Calculated properties

r²SCAN run on Pd8Sm3Sb4 (Fm-3m) finished: formation energy = -0.89 eV per atom
r2SCAN+rVV10 run on copper(I) azide (I41/amd) finished: density = 3.85 g/cm³, energy above competing phases = 598 meV/atom, cohesive energy = 4.07 eV/atom; vs measured: CuN3 (I41/a): density = 3.26 g/cm³
r2SCAN+rVV10 run on LiSb4Se4S4 (F-43m) finished: bulk modulus = 44 GPa
r²SCAN run on PtMo2 (Cmcm) finished: magnetic moment = 0.00 μB per atom
r2SCAN+rVV10 run on γ-germanium telluride finished: formation energy = -0.02 eV per atom; vs measured: GeTe (R3m): formation enthalpy = -32.64 kJ/mol (298 K)
r2SCAN+rVV10 run on SnAl3KP4 (R3m), (11-20) face finished: surface energy = 1.04 J/m²
HSE06 run on spinel magnesium gallate (Fd-3m) finished: assured density-of-states mass of the electrons in HSE06 = 0.31 mₑ, least vertical distance from the electrons' band to the next, near its edge, in HSE06, up to 5 eV = 2.88 eV
Boltzmann equation in r2SCAN+U, with Pb's mass set to 85.5 run on Cu2PbO2 (C2/c), temperature: 300, mass of: Pb, mass: 85.5 finished: share of the lattice thermal conductivity that is tunnelling between modes at 300 K by the Boltzmann equation in r2SCAN+U, with one element's mass changed = 6.47 %, share of the heat-carrying phonons' scattering that is by four-phonon collisions at 300 K by the Boltzmann equation in r2SCAN+U, with one element's mass changed = 23.3 %, free path beyond which half of the heat is carried at 300 K by the Boltzmann equation in r2SCAN+U, with one element's mass changed = 13.7 nm, lattice thermal conductivity along a at 300 K by the Boltzmann equation in r2SCAN+U, with one element's mass changed = 3.02 W/(m K), lattice thermal conductivity along b at 300 K by the Boltzmann equation in r2SCAN+U, with one element's mass changed = 2.85 W/(m K), lattice thermal conductivity along c at 300 K by the Boltzmann equation in r2SCAN+U, with one element's mass changed = 3.56 W/(m K)
r2SCAN+U run on Ni2ZnSeO6 (Cm) finished: bulk modulus = 107 GPa
r2SCAN+rVV10 run on KSrLa3Te10 (I4mm), (110) surface finished: surface energy = 0.53 J/m²
r²SCAN run on LiMnIr6 (Fm-3m) finished: formation energy = -0.11 eV per atom
r²SCAN run on BeBO3 (P21/c) finished: density = 2.14 g/cm³, energy above competing phases = 199 meV/atom, cohesive energy = 6.00 eV/atom
r²SCAN run on Sr3HgHf2Zr2O12 (P1) finished: volume = 13.6 Å³ per atom
r²SCAN run on NiFeZr2Sb2 (I-42d) finished: formation energy = -0.68 eV per atom
optB88-vdW run on SnSr2 (Pnma) finished: volume = 37.4 Å³ per atom; vs measured: volume = 37.94 Å³/atom (diffraction)
r²SCAN run on Au4Ag11Li (I4/mmm) finished: formation energy = -0.10 eV per atom
r²SCAN run on V2NbBi2Cs3O12 (C2/c), (130) face finished: surface energy = 0.37 J/m²
r²SCAN run on IrTl2LiO6 (P21/c) finished: formation energy = -1.02 eV per atom
Boltzmann equation in r2SCAN+rVV10 run on cubic cadmium telluride, temperature: 300, grain: 50 finished: mean lattice thermal conductivity at 300 K by the Boltzmann equation in r2SCAN = 5.50 W/(m K), lattice thermal conductivity in its worst direction at 300 K by the Boltzmann equation in r2SCAN = 5.50 W/(m K), ratio of the best direction's lattice thermal conductivity to the worst's at 300 K by the Boltzmann equation in r2SCAN = 1.00, mean width of the phonons, as a share of their frequency, at 300 K by the Boltzmann equation in r2SCAN = 2.71 %, share of the lattice thermal conductivity that is tunnelling between modes at 300 K by the Boltzmann equation in r2SCAN = 1.64 %, mean lattice thermal conductivity in r2SCAN with dispersion forces at 300 K in grains of 50 nm = 1.9 W/(m K); vs measured: thermal conductivity = 0.06 W/(cm K) (298 K, approximate value)
HSE06 with spin-orbit coupling where it matters, over all directions run on beta-indium(III) selenide (R-3m), carriers: both finished: electron effective mass = 0.21 electron masses; vs measured: In2Se3 (phase not stated): electron mass = 0.24 m_e
Boltzmann equation in the hybrid HSE06 run on CuCsO (Cmce), temperature: 300 finished: mean width of the phonons, as a share of their frequency, at 300 K by the Boltzmann equation in HSE06 = 8.92 %
r²SCAN run on PdCaSi3 (I4mm) finished: formation energy = -0.52 eV per atom
r2SCAN+U run on Hf3V4O16 (I-42d), temperature: 300 finished: lattice thermal conductivity in its best direction at 300 K by the Boltzmann equation in r2SCAN+U = 1.80 W/(m K), mean lattice thermal conductivity with one isotope of each element at 300 K by the Boltzmann equation in r2SCAN+U = 1.73 W/(m K), share of the heat-carrying phonons' scattering that is by four-phonon collisions at 300 K by the Boltzmann equation in r2SCAN+U = 9.6 %, free path beyond which half of the heat is carried at 300 K by the Boltzmann equation in r2SCAN+U = 13.1 nm, lattice thermal conductivity along a at 300 K by the Boltzmann equation in r2SCAN+U = 1.69 W/(m K), lattice thermal conductivity along b at 300 K by the Boltzmann equation in r2SCAN+U = 1.69 W/(m K)
r²SCAN run on AlSrLiSb2 (P2/m) finished: shear modulus = 27 GPa, Young's modulus = 67 GPa